CuC10N2H6Br6 (P-1): calculated and measured properties

### Volume
| source | value | notes |
|---|---|---|
| r2SCAN+rVV10 | 15.62 Å³/atom | calculated |
| experiment | 16.30 Å³/atom | 295 K, diffraction |